Benchmark for Pr2SiO4Te (P21/c)

Volume: experiment: 17.40 Å³/atom (diffraction) | calculated: r2SCAN meta-GGA 17.75 Å³/atom